First-principles data

[r²SCAN] Ni6InSb in P4/mmm (remark: the magnetic order is undecided): site magnetic moment (max.) = 0.07 Bohr magnetons, magnetization = 0.03 T, abs(P(EF)) = 41 %, energy advantage of parallel spin alignment over the best alternative arrangement = 0.0 meV per magnetic atom
[r²SCAN] ZrNi4As2 in P42/mnm (remark: the magnetic order is undecided): site magnetic moment (max.) = 0.13 Bohr magnetons, magnetization = 0.07 T, abs(P(EF)) = 9 %, energy advantage of parallel spin alignment over the best alternative arrangement = 1 meV per magnetic atom
[r²SCAN] NbVC2 in R-3m (remark: the magnetic order is undecided): site magnetic moment (max.) = 0.35 Bohr magnetons, magnetization = 0.00 T, abs(P(EF)) = 0.0 %, energy advantage of parallel spin alignment over the best alternative arrangement = -1 meV per magnetic atom
[r²SCAN] Zr3Mn3SiAs2 in P-62m (remark: the magnetic order is undecided): site magnetic moment (max.) = 3.31 Bohr magnetons, magnetization = 0.66 T, abs(P(EF)) = 17 %, energy advantage of parallel spin alignment over the best alternative arrangement = 3.2 meV per magnetic atom
[r²SCAN] Ag2Cu2O3 in I41/amd: site magnetic moment (max.) = 0.58 Bohr magnetons, magnetization = 0.00 T, energy advantage of parallel spin alignment over the best alternative arrangement = -43 meV per magnetic atom
[r²SCAN] K3W2Co4As6 in I-4m2: site magnetic moment (max.) = 1.48 Bohr magnetons, magnetization = 0.00 T, abs(P(EF)) = 0.0 %, energy advantage of parallel spin alignment over the best alternative arrangement = -9 meV per magnetic atom
[GGA-PBE] CsFe2P2 in I4/mmm: site magnetic moment (max.) = 0.33 Bohr magnetons, magnetization = 0.00 T, abs(P(EF)) = 0.0 %, energy advantage of parallel spin alignment over the best alternative arrangement = -1 meV per magnetic atom
[r²SCAN] EuNiP in P-6m2: site magnetic moment (max.) = 6.68 Bohr magnetons, magnetization = 1.39 T, abs(P(EF)) = 69 %, energy advantage of parallel spin alignment over the best alternative arrangement = 18 meV per magnetic atom
[r²SCAN] VCrSi4 in P6422: site magnetic moment (max.) = 0.80 Bohr magnetons, magnetization = 0.16 T, abs(P(EF)) = 93 %, energy advantage of parallel spin alignment over the best alternative arrangement = 22 meV per magnetic atom
[r2SCAN+U] NiMn3O8 in P4332 (remark: the magnetic order is undecided): site magnetic moment (max.) = 2.68 Bohr magnetons, magnetization = 0.82 T
[r²SCAN] ScZr in P4/mmm: site magnetic moment (max.) = 0.24 Bohr magnetons, magnetization = 0.00 T, abs(P(EF)) = 0.0 %, energy advantage of parallel spin alignment over the best alternative arrangement = -9 meV per magnetic atom
[r²SCAN] Sr3GdAl8 in R3m (remark: the magnetic order is undecided): site magnetic moment (max.) = 7.28 Bohr magnetons, magnetization = 0.00 T, abs(P(EF)) = 0.0 %, energy advantage of parallel spin alignment over the best alternative arrangement = -3 meV per magnetic atom
[r²SCAN] Gd2Pt6Cu2B in Amm2 (remark: the magnetic order is undecided): site magnetic moment (max.) = 7.02 Bohr magnetons, magnetization = 0.91 T, abs(P(EF)) = 5 %, energy advantage of parallel spin alignment over the best alternative arrangement = 0.0 meV per magnetic atom
[r²SCAN] Gd3CoNi in C2/m: site magnetic moment (max.) = 7.31 Bohr magnetons, magnetization = 2.24 T, abs(P(EF)) = 14 % [experiment: net moment 4.42 μB/atom (in a field of 70 kOe, at 5 K, by magnetisation measurements, on a polycrystal)]
[r²SCAN] Ni2RhPt2 in P4mm (remark: the magnetic order is undecided): site magnetic moment (max.) = 0.98 Bohr magnetons, magnetization = 0.00 T, abs(P(EF)) = 0.0 %, energy advantage of parallel spin alignment over the best alternative arrangement = -4 meV per magnetic atom
[r²SCAN] Co2MnGe in Fm-3m: site magnetic moment (max.) = 3.17 Bohr magnetons, magnetization = 1.27 T, abs(P(EF)) = 80 %, energy advantage of parallel spin alignment over the best alternative arrangement = 150 meV per magnetic atom [experiment: ordered moment 3.61 μB (for Mn, spin moment, neutron scattering), saturation magnetisation 1.259 T (L21)]
[BEEF-vdW] BaGd3Pt4 in Pmmn (remark: the magnetic order is undecided): site magnetic moment (max.) = 6.97 Bohr magnetons, magnetization = 1.23 T, abs(P(EF)) = 15 %, energy advantage of parallel spin alignment over the best alternative arrangement = 2 meV per magnetic atom
[r2SCAN+rVV10] CrSBr in Pmmn (remark: the magnetic order is undecided): site magnetic moment (max.) = 2.78 Bohr magnetons, magnetization = 0.52 T, energy advantage of parallel spin alignment over the best alternative arrangement = 0.0 meV per magnetic atom [experiment: ordered moment 3.09 μB (orthorhombic FeOCl-type, for Cr, 1.8 K, neutron powder diffraction), saturation moment per atom 0.9167 μB (orthorhombic layered van der Waals, single crystal, in a saturating field, magnetization)]
[r²SCAN] RhPd8B in P-31m: site magnetic moment (max.) = 1.38 Bohr magnetons, magnetization = 0.22 T, abs(P(EF)) = 64 %, energy advantage of parallel spin alignment over the best alternative arrangement = 8 meV per magnetic atom
[r2SCAN+rVV10] LaIn2 in Imma: site magnetic moment (max.) = 0.16 Bohr magnetons, magnetization = 0.05 T, abs(P(EF)) = 2 %, energy advantage of parallel spin alignment over the best alternative arrangement = 16 meV per magnetic atom
[r²SCAN] GdNiAl4 in Cmcm: site magnetic moment (max.) = 7.13 Bohr magnetons, magnetization = 0.00 T, abs(P(EF)) = 0.0 %, energy advantage of parallel spin alignment over the best alternative arrangement = -19 meV per magnetic atom
[r²SCAN] Zr3Ti2Si3 in P63/mcm: site magnetic moment (max.) = 0.27 Bohr magnetons, magnetization = 0.00 T, abs(P(EF)) = 0.0 %, energy advantage of parallel spin alignment over the best alternative arrangement = -5 meV per magnetic atom
[r²SCAN] CuPt6S14 in P-1 (remark: the magnetic order is undecided): site magnetic moment (max.) = 0.25 Bohr magnetons, magnetization = 0.03 T, energy advantage of parallel spin alignment over the best alternative arrangement = 0.0 meV per magnetic atom
[r²SCAN] PuPd2Si2 in I4/mmm: site magnetic moment (max.) = 4.90 Bohr magnetons, magnetization = 0.00 T, abs(P(EF)) = 0.0 %, energy advantage of parallel spin alignment over the best alternative arrangement = -30 meV per magnetic atom
[r²SCAN] GdY2Cd3 in P4/mmm: site magnetic moment (max.) = 7.40 Bohr magnetons, magnetization = 0.60 T, abs(P(EF)) = 15 %, energy advantage of parallel spin alignment over the best alternative arrangement = 8 meV per magnetic atom
[r²SCAN] ScMg2 in P4/nmm (remark: the magnetic order is undecided): site magnetic moment (max.) = 0.30 Bohr magnetons, magnetization = 0.07 T, abs(P(EF)) = 27 %, energy advantage of parallel spin alignment over the best alternative arrangement = 0.0 meV per magnetic atom
[r²SCAN] Ru2ZrSb in I4/mmm (remark: the magnetic order is undecided): site magnetic moment (max.) = 0.53 Bohr magnetons, magnetization = 0.17 T, abs(P(EF)) = 100 %, energy advantage of parallel spin alignment over the best alternative arrangement = 3 meV per magnetic atom
[r²SCAN] monoclinic NiCo2Se4 in C2/m: site magnetic moment (max.) = 0.93 Bohr magnetons, magnetization = 0.00 T, abs(P(EF)) = 0.0 %, energy advantage of parallel spin alignment over the best alternative arrangement = -41 meV per magnetic atom
[r²SCAN] CrFeP2 in P21/m: site magnetic moment (max.) = 1.82 Bohr magnetons, magnetization = 0.00 T, abs(P(EF)) = 0.0 %, energy advantage of parallel spin alignment over the best alternative arrangement = -23 meV per magnetic atom
[r²SCAN] Ca2ScHfSb2 in P-4m2 (remark: the magnetic order is undecided): site magnetic moment (max.) = 0.53 Bohr magnetons, magnetization = 0.00 T, abs(P(EF)) = 0.0 %, energy advantage of parallel spin alignment over the best alternative arrangement = -2 meV per magnetic atom
[r²SCAN] GdNiIn in P-62m: site magnetic moment (max.) = 7.15 Bohr magnetons, magnetization = 1.42 T, abs(P(EF)) = 4 %, energy advantage of parallel spin alignment over the best alternative arrangement = 17 meV per magnetic atom
[r²SCAN] PdPtCu in P-3m1 (remark: the magnetic order is undecided): site magnetic moment (max.) = 0.16 Bohr magnetons, magnetization = 0.07 T, abs(P(EF)) = 0.0 %, energy advantage of parallel spin alignment over the best alternative arrangement = 2 meV per magnetic atom